First-principles data

[r2SCAN meta-GGA] sodium bismuth ruthenium oxide (NaBiRu2O6) (space group P4/mmm, tetragonal): average volume per atom = 11.9 Å^3/atom
[DFT (PBEsol)] ordered In0.5Al0.5As (space group P3m1, trigonal), uniaxial strain ε = +3.6% along [0001]: average volume per atom = 26.0 Å^3/atom
[DFT-LDA] Ca6PAs3 (space group R-3m): average volume per atom = 30.2 Å^3/atom
[DFT (PBE)] intermetallic Li4PdCdAl2 (space group R3m, rhombohedral): average volume per atom = 15.6 Å^3/atom
[DFT (PBEsol)] PdNiSn2 (space group P21/m): average volume per atom = 17.7 Å^3/atom
[PET-OMAD-S (machine-learned potential)] A-La2O3, (0001) in-plane biaxial strain of -0.8% (remark: doubtful: it relaxed to a cell whose proportions differ from the given one's by over 8%): average volume per atom = 15.7 Å^3/atom; vs experimental value: unstrained La2O3 (Ia-3): volume 18.62 Å³/atom (diffraction)
[DFT (PBE)] ordered W0.5Mo0.5 (space group Cmmm, orthorhombic): average volume per atom = 16.0 Å^3/atom
[MACE-MPA-0 (machine-learned potential)] lead ruthenium sulfide (PbRuS4) (space group Cmmm, orthorhombic): average volume per atom = 23.1 Å^3/atom